Simulation summary

Within DFT-PBEsol, orthorhombic GaIn$_5$P$_3$Sb$_3$ in Pmm2 is found to have a volume per atom of 28.8 Å3/atom.
Within r2SCAN+D3(BJ), rhombohedral Hf$_2$PtSe$_6$ in R$\bar{3}$ is found to have a formation enthalpy of -1.12 eV per atom.
YMn2GeSi in I4mm was studied in DFT (LDA), where its density of states within about 0.2 eV of the Fermi energy equals 0.545 states/eV per atom, its spin polarization near the Fermi level equals 2.04 %, its highest spin moment of any atom equals 1.651 μB, its E$_{MCA}$ (positive: easy axis, negative: easy plane) equals 0.192 meV per atom, its uniaxial magnetocrystalline anisotropy constant K$_u$ (positive for easy axis) equals 2.037 MJ/m³ and its m$_L$ (most magnetic element) equals 0.048 μB.
Within DFT-HSE06, orthorhombic tellurium dioxide in Ima2 is found to have a calculated lowest direct band-gap energy E$_{dir}$ of 4.121 eV. In the lab, TeO2 (alpha-TeO2 (paratellurite), P41212) shows a smallest direct gap of 3.79 eV (powder, diffuse reflectance spectroscopy).